ZrHf₂Se₆ [P3̄m1], I dopant on a Se site (site 2 of 3), substituted fraction x = 1/24
functional: PBE+D3(BJ)
theoretical energy gap between occupied and unoccupied states: 0.000 eV

BiSb₃Se₂Te₄ [Cm], atomically thin sheet, 2-layer
functional: DFT (LDA)
E_vac − E_VBM: 5.08 eV

NiBe [Pm3̄m], (110)-oriented surface, 5.5 Å thick layer
functional: DFT-PBEsol
electron work function: 5.15 eV

alpha-Ti [P63/mmc]
functional: revPBE
average DOS within approximately ±0.4 eV of the Fermi level: 1.179 states/eV per atom

PbSi2Ge3 [Imm2]
functional: DFT-PBE
remark: doubtful: it includes the strain energy of another functional's geometry
formation energy per atom: 0.16 eV atom⁻¹

W₃GeSi₅ [Fmm2], (100)-oriented surface, 6.8 Å thick layer
functional: DFT-PBE
average DOS within approximately ±0.2 eV of the Fermi level: 0.710 states/eV per atom

lithium hexafluoroaurate [R3̄], (101̄0)-oriented surface, 5.8 Å thick layer
functional: DFT-PBEsol
surface formation energy: 0.54 J m⁻²

In₂BAs₃ [Imm2], (100)-oriented surface, 9.8 Å thick layer
functional: RPBE
E_vac − E_VBM: 4.70 eV

ordered Sn₀.₅Si₀.₅PbO₄ [P2]
functional: SevenNet-l3i5 (machine-learned potential)
bulk elastic modulus: 147 GPa

ordered Ge₀.₁Si₀.₉ [R3m], As dopant on a Si site (site 5 of 9), substituted fraction x = 1/36
functional: DFT-r2SCAN
cell parameter a: 3.869 Å
unit-cell parameter c: 47.13 Å
average distance from the impurity site to the 4 nearest atoms: 2.435 Å
per-atom volume change ΔV/V0: 0.068 %

Zn₂Sc [I4₁/amd], (001)-oriented surface, 11.8 Å thick layer
functional: DFT (LDA)
average DOS within approximately ±0.2 eV of the Fermi level: 0.784 states/eV per atom

Ge7Si [R3], As substituting for Si, 1 in 4
functional: DFT-PBE
remark: doubtful
average DOS within approximately ±0.4 eV of the Fermi level: 0.235 states/eV per atom

HfFe₂ZnO₆ [R3], neutral vacant Zn site, 40-atom supercell
functional: HSEsol
theoretical widest DOS gap near the Fermi level EF: 1.731 eV
theoretical energy gap between occupied and unoccupied states: 1.731 eV
total spin magnetic moment of the cell: 2 μB
highest spin moment of any atom: 3.978 μB

wurtzite cadmium(II) selenide [P6₃mc], (112̄0)-oriented surface, 6.5 Å thick layer
functional: DFT-PBE
E_vac − E_VBM: 5.80 eV
experimental value: CdSe (P63mc): ionisation energy = 6.65 eV

C14 YMg₂
functional: PET-OMat-S (machine-learned potential)
atomic volume: 25.9 Å³ per atom
experimental value: volume = 25.65 Å³/atom (diffraction)

Co₂NbSbS₂ [Pmn2₁]
functional: DFT-PBEsol
cell parameter a: 3.625 Å
cell length b: 9.300 Å
unit-cell parameter c: 5.657 Å

aluminium diboride, (112̄0)-oriented film, about 8 Å thick, with tungsten in place of the outermost aluminum
functional: DFT-PBEsol
average DOS within approximately ±0.2 eV of the Fermi level: 0.237 states/eV per atom

arsenious sulfide [C2/m]
functional: HSE06@PBE
theoretical widest DOS gap near the Fermi level EF: 1.438 eV
theoretical energy gap between occupied and unoccupied states: 1.438 eV
experimental value: As2S3 (phase not stated): band gap = 2.6 eV

SnHfS₄ [P3̄m1], Bi dopant on a Sn site, substituted fraction x = 1/4
functional: PBE+D3(BJ)
substitutional energy: 1.34 eV

carborundum [Pm], O dopant on a C site (site 2 of 6), substituted fraction x = 1/12
functional: DFT-PBEsol
average DOS within approximately ±0.4 eV of the Fermi level: 0.107 states/eV per atom

Co₂Fe₅ [C2/m], (110)-oriented surface, 11.5 Å thick layer
functional: PET-OMat-S (machine-learned potential)
surface formation energy: 2.64 J m⁻²

ordered Ga₀.₂Al₀.₈As₀.₈Sb₀.₂ [Cm], Ge dopant on an As site (site 4 of 4), substituted fraction x = 1/12
functional: PET-OMat-S (machine-learned potential)
substitutional energy: 1.38 eV

Bi2Te3 [R-3m], sheet, 1 layer
functional: HSE06@PBE
E_vac − E_VBM: 5.60 eV
experimental value: Bi2Te3 (R-3m): ionisation energy = 5.3 eV (photoemission threshold)

strontium lanthanum gallate [Imm2], neutral Ga on the Sr site, in-plane strain: -1.5% biaxial, plane: (100), cell size: 35 atoms, μi = μi(pure element)
functional: WC
remark: doubtful: it includes the strain energy of another functional's geometry
formation energy: 5.20 eV

GeCSi6 [Pm]
functional: DFT-PBEsol
remark: doubtful: it includes the strain energy of another functional's geometry
mixing energy relative to GeSi₃ and CSi₃ in the P2/m structure: 22.09 meV atom⁻¹

AlB₂N₃ [I4̄m2], Ge dopant on an Al site, substituted fraction x = 1/5
functional: SCAN
theoretical widest DOS gap near the Fermi level EF: 3.532 eV
theoretical energy gap between occupied and unoccupied states: 0.000 eV

ordered PbSe₀.₇₅S₀.₂₅ [Pm3̄m]
functional: MACE-MPA-0 (machine-learned potential)
bulk elastic modulus: 45 GPa

NiMoSi [F4̄3m], (110)-oriented surface, 9.9 Å thick layer
functional: DFT-r2SCAN
remark: doubtful: it includes the strain energy of another functional's geometry
surface formation energy: 2.03 J m⁻²

ReCsN₂F₂ [C2/c]
functional: DFT-PBE
remark: doubtful: it includes the strain energy of another functional's geometry
formation energy per atom: -1.10 eV atom⁻¹

In2Te3 [R-3m], sheet, 1 layer
functional: PBE+D3
electron work function: 5.32 eV

PtAg₃ [Pm3̄m], (111)-oriented surface, 6.9 Å thick layer
functional: DFT-PBE
remark: doubtful
average DOS within approximately ±0.2 eV of the Fermi level: 0.193 states/eV per atom

PtCo₃Fe₄ [P4/mmm]
functional: DFT-PBE
average DOS within approximately ±0.4 eV of the Fermi level: 0.900 states/eV per atom
spin polarization around the Fermi energy: -65.34 %
highest spin moment of any atom: 2.833 μB